hybrid DFT (HSE06) gives ilmenite-type magnesium metagermanate a lattice thermal conductivity along the most conductive direction at 300 K from the Boltzmann transport equation with HSE06 of 17.57 W m⁻¹ K⁻¹.

hybrid DFT (HSE06) predicts that NbGaSr₂O₆ (#87) has a lattice thermal conductivity along the most conductive direction at 300 K from the Boltzmann transport equation with HSE06 of 4.51 W m⁻¹ K⁻¹.

hybrid DFT (HSE06) gives GaCuSr₂O₃S (#129) (temperature: 300) a lattice thermal conductivity along the most conductive direction at 300 K from the Boltzmann transport equation with HSE06 of 3.90 W m⁻¹ K⁻¹, a directionally averaged lattice thermal conductivity κL of the isotopically pure crystal at 300 K from the HSE06 phonon BTE of 3.17 W m⁻¹ K⁻¹, a proportion of heat-carrying phonon scattering due to 4-phonon interactions at 300 K (Peierls-Boltzmann equation, HSE06 hybrid functional) of 13.8 %, a MFP below which phonons contribute 50% of κ_lat at 300 K (HSE06, BTE) of 13.0 nm, a κ_lat (a axis, 300 K, HSE06 BTE) of 3.90 W m⁻¹ K⁻¹ and a BTE-calculated LTC along the b axis at 300 K using HSE06 of 3.90 W m⁻¹ K⁻¹.

hybrid DFT (HSE06) gives CdZn4Te5 (I-4) (temperature: 300) a lattice thermal conductivity along the most conductive direction at 300 K from the Boltzmann transport equation with HSE06 of 8.70 W m⁻¹ K⁻¹, a directionally averaged lattice thermal conductivity κL of the isotopically pure crystal at 300 K from the HSE06 phonon BTE of 8.79 W m⁻¹ K⁻¹, a proportion of heat-carrying phonon scattering due to 4-phonon interactions at 300 K (Peierls-Boltzmann equation, HSE06 hybrid functional) of 15.8 %, a MFP below which phonons contribute 50% of κ_lat at 300 K (HSE06, BTE) of 205.9 nm, a κ_lat (a axis, 300 K, HSE06 BTE) of 8.70 W m⁻¹ K⁻¹ and a BTE-calculated LTC along the b axis at 300 K using HSE06 of 8.70 W m⁻¹ K⁻¹.

hybrid DFT (HSE06) gives Y₂O₄ (#12) (temperature: 300) a lattice thermal conductivity along the most conductive direction at 300 K from the Boltzmann transport equation with HSE06 of 17.86 W m⁻¹ K⁻¹, a directionally averaged lattice thermal conductivity κL of the isotopically pure crystal at 300 K from the HSE06 phonon BTE of 16.95 W m⁻¹ K⁻¹, a proportion of heat-carrying phonon scattering due to 4-phonon interactions at 300 K (Peierls-Boltzmann equation, HSE06 hybrid functional) of 3.3 %, a MFP below which phonons contribute 50% of κ_lat at 300 K (HSE06, BTE) of 43.4 nm, a κ_lat (a axis, 300 K, HSE06 BTE) of 17.56 W m⁻¹ K⁻¹ and a BTE-calculated LTC along the b axis at 300 K using HSE06 of 17.84 W m⁻¹ K⁻¹.

hybrid DFT (HSE06) gives ilmenite-type ZnTiO3 (R-3) (temperature: 300) a lattice thermal conductivity along the most conductive direction at 300 K from the Boltzmann transport equation with HSE06 of 5.99 W m⁻¹ K⁻¹, a directionally averaged lattice thermal conductivity κL of the isotopically pure crystal at 300 K from the HSE06 phonon BTE of 5.58 W m⁻¹ K⁻¹, a proportion of heat-carrying phonon scattering due to 4-phonon interactions at 300 K (Peierls-Boltzmann equation, HSE06 hybrid functional) of 14.4 %, a MFP below which phonons contribute 50% of κ_lat at 300 K (HSE06, BTE) of 29.0 nm, a κ_lat (a axis, 300 K, HSE06 BTE) of 5.99 W m⁻¹ K⁻¹ and a BTE-calculated LTC along the b axis at 300 K using HSE06 of 5.99 W m⁻¹ K⁻¹.

hybrid DFT (HSE06) gives Cu3PSe4 (I-42m) (temperature: 300) a lattice thermal conductivity along the most conductive direction at 300 K from the Boltzmann transport equation with HSE06 of 2.55 W m⁻¹ K⁻¹, a directionally averaged lattice thermal conductivity κL of the isotopically pure crystal at 300 K from the HSE06 phonon BTE of 2.41 W m⁻¹ K⁻¹, a proportion of heat-carrying phonon scattering due to 4-phonon interactions at 300 K (Peierls-Boltzmann equation, HSE06 hybrid functional) of 15.0 %, a MFP below which phonons contribute 50% of κ_lat at 300 K (HSE06, BTE) of 78.3 nm, a κ_lat (a axis, 300 K, HSE06 BTE) of 2.33 W m⁻¹ K⁻¹ and a BTE-calculated LTC along the b axis at 300 K using HSE06 of 2.33 W m⁻¹ K⁻¹.

hybrid DFT (HSE06) gives Al₂MgSiN₄ (#121) (temperature: 300) a lattice thermal conductivity along the most conductive direction at 300 K from the Boltzmann transport equation with HSE06 of 124.16 W m⁻¹ K⁻¹, a directionally averaged lattice thermal conductivity κL of the isotopically pure crystal at 300 K from the HSE06 phonon BTE of 129.34 W m⁻¹ K⁻¹, a proportion of heat-carrying phonon scattering due to 4-phonon interactions at 300 K (Peierls-Boltzmann equation, HSE06 hybrid functional) of 1.8 %, a MFP below which phonons contribute 50% of κ_lat at 300 K (HSE06, BTE) of 169.5 nm, a κ_lat (a axis, 300 K, HSE06 BTE) of 124.16 W m⁻¹ K⁻¹ and a BTE-calculated LTC along the b axis at 300 K using HSE06 of 124.16 W m⁻¹ K⁻¹.

hybrid DFT (HSE06) gives CaO₃ (#41) a lattice thermal conductivity along the most conductive direction at 300 K from the Boltzmann transport equation with HSE06 of 3.28 W m⁻¹ K⁻¹.

hybrid DFT (HSE06) gives ZrLu₂O₅ (#15) (temperature: 300) a lattice thermal conductivity along the most conductive direction at 300 K from the Boltzmann transport equation with HSE06 of 6.18 W m⁻¹ K⁻¹, a directionally averaged lattice thermal conductivity κL of the isotopically pure crystal at 300 K from the HSE06 phonon BTE of 5.78 W m⁻¹ K⁻¹, a proportion of heat-carrying phonon scattering due to 4-phonon interactions at 300 K (Peierls-Boltzmann equation, HSE06 hybrid functional) of 5.0 %, a MFP below which phonons contribute 50% of κ_lat at 300 K (HSE06, BTE) of 50.9 nm, a κ_lat (a axis, 300 K, HSE06 BTE) of 6.10 W m⁻¹ K⁻¹ and a BTE-calculated LTC along the b axis at 300 K using HSE06 of 5.54 W m⁻¹ K⁻¹.

hybrid DFT (HSE06) gives Al₂GaP₃ (#9) a lattice thermal conductivity along the most conductive direction at 300 K from the Boltzmann transport equation with HSE06 of 42.87 W m⁻¹ K⁻¹.

hybrid DFT (HSE06) gives SnInCuS₄ (#74) (temperature: 300) a lattice thermal conductivity along the most conductive direction at 300 K from the Boltzmann transport equation with HSE06 of 3.01 W m⁻¹ K⁻¹, a directionally averaged lattice thermal conductivity κL of the isotopically pure crystal at 300 K from the HSE06 phonon BTE of 2.56 W m⁻¹ K⁻¹, a proportion of heat-carrying phonon scattering due to 4-phonon interactions at 300 K (Peierls-Boltzmann equation, HSE06 hybrid functional) of 11.4 %, a MFP below which phonons contribute 50% of κ_lat at 300 K (HSE06, BTE) of 46.2 nm, a κ_lat (a axis, 300 K, HSE06 BTE) of 2.04 W m⁻¹ K⁻¹ and a BTE-calculated LTC along the b axis at 300 K using HSE06 of 3.01 W m⁻¹ K⁻¹.

hybrid DFT (HSE06) gives MgScAlO4 (R3m) (temperature: 300) a lattice thermal conductivity along the most conductive direction at 300 K from the Boltzmann transport equation with HSE06 of 27.13 W m⁻¹ K⁻¹, a directionally averaged lattice thermal conductivity κL of the isotopically pure crystal at 300 K from the HSE06 phonon BTE of 24.73 W m⁻¹ K⁻¹, a proportion of heat-carrying phonon scattering due to 4-phonon interactions at 300 K (Peierls-Boltzmann equation, HSE06 hybrid functional) of 4.9 %, a MFP below which phonons contribute 50% of κ_lat at 300 K (HSE06, BTE) of 76.2 nm, a κ_lat (a axis, 300 K, HSE06 BTE) of 27.13 W m⁻¹ K⁻¹ and a BTE-calculated LTC along the b axis at 300 K using HSE06 of 27.13 W m⁻¹ K⁻¹. As measured, MgScAlO4 (R-3m) has a thermal conductivity of 6.2 W/(m K) (295 K, dc heated bar).

hybrid DFT (HSE06) gives β-tantalum oxynitride (#14) a lattice thermal conductivity along the most conductive direction at 300 K from the Boltzmann transport equation with HSE06 of 26.40 W m⁻¹ K⁻¹.

hybrid DFT (HSE06) gives orthorhombic magnesium silicon nitride (#33) (temperature: 300) a lattice thermal conductivity along the most conductive direction at 300 K from the Boltzmann transport equation with HSE06 of 61.08 W m⁻¹ K⁻¹, a directionally averaged lattice thermal conductivity κL of the isotopically pure crystal at 300 K from the HSE06 phonon BTE of 61.22 W m⁻¹ K⁻¹, a proportion of heat-carrying phonon scattering due to 4-phonon interactions at 300 K (Peierls-Boltzmann equation, HSE06 hybrid functional) of 2.0 %, a MFP below which phonons contribute 50% of κ_lat at 300 K (HSE06, BTE) of 215.5 nm, a κ_lat (a axis, 300 K, HSE06 BTE) of 53.64 W m⁻¹ K⁻¹ and a BTE-calculated LTC along the b axis at 300 K using HSE06 of 61.08 W m⁻¹ K⁻¹. As measured, it has a thermal conductivity of 23 W/(m K) (polycrystal, 300 K).

hybrid DFT (HSE06) predicts that Mg2GaAsN4 (Pmn21) has a lattice thermal conductivity along the most conductive direction at 300 K from the Boltzmann transport equation with HSE06 of 68.24 W m⁻¹ K⁻¹.